DFT results

tetragonal CoCu5 [P4/mmm, #123], +2.25% uniaxial strain along [001]; TASK; computed Eg 0.0 eV
rhombohedral Pt2Ge3S2Se3 [R3m, #160], at 0.5 GPa; DFT (r2SCAN); computed Eg 0.0 eV
monoclinic BiInS3 [P21/m, #11]; DFT (PBEsol); computed Eg 1.2 eV [observed: BiInS3 (Pnma): band gap = 1.3 eV (film, 500 nm, optical absorption)]
B2 iron monosilicide, at 6 GPa; GW (G0W0 from PBEsol); computed Eg 0.0 eV [observed: FeSi (cubic B20, P213) at ambient pressure: band gap = 0.07 eV (single crystal, infrared reflectivity)]
tetragonal AlB3N4 [P-4m2, #115], +3% uniaxial strain along [110], other dimensions held; hybrid DFT (HSE06); computed Eg 4.7 eV
monoclinic lithium platinate (Li2PtO3) [C2/m, #12], at 10 GPa; DFT (PBEsol); computed Eg 2.1 eV [observed: Li2PtO3 (C2/m) at ambient pressure: band gap = 2.3 eV (UV-visible reflectance)]
trigonal ordered GeTe1.75Se0.25 [P3m1, #156]; DFT-LDA; computed Eg 0.0 eV
monoclinic LaGaSe2 [P21, #4], +3% biaxial strain in the (001) plane, other dimensions held; hybrid DFT (HSE06); computed Eg 1.1 eV
monoclinic BaSiP2O8 [C2/m, #12], at 1.5 GPa; GW (G0W0 from HSE06); computed Eg 8.7 eV
rhombohedral Zn6SeTe5 [R3, #146]; hybrid DFT (HSE06); computed Eg 2.0 eV
1T-HfSe2 [P-3m1], +0.75% biaxial strain in the (0001) plane; M08-SO; computed Eg 3.4 eV [observed: unstrained HfSe2 (P-3m1): band gap = 1.1 eV]
hexagonal barium nickelate (BaNiO3) [P63mc, #186]; r2SCANh; computed Eg 2.7 eV
orthorhombic MgScNO [Pmma, #51]; hybrid DFT (HSE06); computed Eg 3.3 eV
tetragonal HfTiN2O [I4mm, #107]; r2SCAN0+SOC; computed Eg 3.1 eV
zinc-blende aluminum nitride, at 4 GPa; DFT (PBEsol); computed Eg 3.2 eV [observed: AlN (zincblende, F-43m) at ambient pressure: band gap = 5.34 eV]
AgPF4 [P4/mmm]; DD-RSH-CAM; computed Eg 4.2 eV